Calculated properties

When orthorhombic VTiO4 (Cmmm) is calculated with hybrid DFT (HSE06), the maximum on-site magnetic moment is 0.82 μB, the saturation magnetisation μ_0M_s is 0.19 T and the energy advantage of parallel spin alignment over the best alternative arrangement is 5 meV per magnetic atom.

When orthorhombic Sn2PdCa5 (Fmmm) is calculated with DFT (r2SCAN), the maximum on-site magnetic moment is 0.04 μB, the saturation magnetisation μ_0M_s is 0.03 T, the absolute spin polarisation at the Fermi level is 31 % and the energy advantage of parallel spin alignment over the best alternative arrangement is 4 meV per magnetic atom.

We ran hybrid DFT (HSE06) on orthorhombic FeTlS2 (Ima2) and found that its maximum on-site magnetic moment is 3.67 μB, its saturation magnetisation μ_0M_s is 0.00 T and its energy advantage of parallel spin alignment over the best alternative arrangement is -394 meV per magnetic atom. In the lab, FeTlS2 (C2/m) shows an ordered moment of 1.85 μB (for Fe, moment perpendicular to chain).

We ran DFT (r2SCAN) on hexagonal Cr2SiB2 (P6_3/mmc) and found that its maximum on-site magnetic moment is 1.39 μB, its saturation magnetisation μ_0M_s is 0.00 T, its absolute spin polarisation at the Fermi level is 0.0 % and its energy advantage of parallel spin alignment over the best alternative arrangement is -79 meV per magnetic atom.

When BiMnO(BO3) (Pnma) is calculated with r²SCAN+U, the maximum on-site magnetic moment is 4.16 μB, the saturation magnetisation μ_0M_s is 0.00 T and the energy advantage of parallel spin alignment over the best alternative arrangement is -21.5 meV per magnetic atom.

We ran DFT-PBE on orthorhombic NiGdSi (Pnma) and found that its maximum on-site magnetic moment is 6.95 μB, its saturation magnetisation μ_0M_s is 0.00 T, its absolute spin polarisation at the Fermi level is 0.0 % and its energy advantage of parallel spin alignment over the best alternative arrangement is -5 meV per magnetic atom.

We ran r²SCAN+rVV10 on Rb3MoOCl4 (P4/mmm) and found that its maximum on-site magnetic moment is 0.40 μB, its saturation magnetisation μ_0M_s is 0.04 T, its absolute spin polarisation at the Fermi level is 24 % and its energy advantage of parallel spin alignment over the best alternative arrangement is 22 meV per magnetic atom.

We ran DFT-PBE on NdMn2SiC (Cmcm) (remark: 4f moments left out) and found that its maximum on-site magnetic moment is 1.29 μB, its saturation magnetisation μ_0M_s is 0.45 T, its absolute spin polarisation at the Fermi level is 3 % and its energy advantage of parallel spin alignment over the best alternative arrangement is 14 meV per magnetic atom.

When tetragonal RuK2Cl6 (I4/mmm) is calculated with r²SCAN+rVV10, the maximum on-site magnetic moment is 1.32 μB, the saturation magnetisation μ_0M_s is 0.00 T and the energy advantage of parallel spin alignment over the best alternative arrangement is -22 meV per magnetic atom.

When cubic MnV (Pm-3m) is calculated with DFT (r2SCAN), the maximum on-site magnetic moment is 2.62 μB, the saturation magnetisation μ_0M_s is 0.09 T and the absolute spin polarisation at the Fermi level is 6 %.

When double perovskite ReYSr2O6 is calculated with DFT (r2SCAN), the maximum on-site magnetic moment is 0.88 μB, the saturation magnetisation μ_0M_s is 0.00 T and the energy advantage of parallel spin alignment over the best alternative arrangement is -5 meV per magnetic atom.

We ran r²SCAN+D4 on monoclinic PtTeCl (P2_1/c) and found that its maximum on-site magnetic moment is 0.51 μB, its saturation magnetisation μ_0M_s is 0.00 T and its energy advantage of parallel spin alignment over the best alternative arrangement is -5 meV per magnetic atom.

We ran DFT (r2SCAN) on monoclinic RuRhO4 (P2_1/c) and found that its maximum on-site magnetic moment is 0.52 μB, its saturation magnetisation μ_0M_s is 0.00 T, its absolute spin polarisation at the Fermi level is 0.0 % and its energy advantage of parallel spin alignment over the best alternative arrangement is -22.3 meV per magnetic atom.

When tetragonal PuC (I4/mmm) is calculated with DFT (r2SCAN), the maximum on-site magnetic moment is 3.86 μB, the saturation magnetisation μ_0M_s is 1.52 T, the absolute spin polarisation at the Fermi level is 73 % and the energy advantage of parallel spin alignment over the best alternative arrangement is 40 meV per magnetic atom. As measured, PuC (NaCl type, Fm-3m) has an ordered moment of 0.8 μB (for Pu).

When monoclinic MnNaF4 (P2_1/c) is calculated with hybrid DFT (HSE06), the maximum on-site magnetic moment is 3.26 μB, the saturation magnetisation μ_0M_s is 0.59 T and the energy advantage of parallel spin alignment over the best alternative arrangement is 0.0 meV per magnetic atom. As measured, it has an ordered moment of 3.5 μB (for Mn, 4 K, neutron powder diffraction).

When trigonal MgNiO2HF (P3m1) is calculated with hybrid DFT (HSE06), the maximum on-site magnetic moment is 1.69 μB and the saturation magnetisation μ_0M_s is 0.00 T.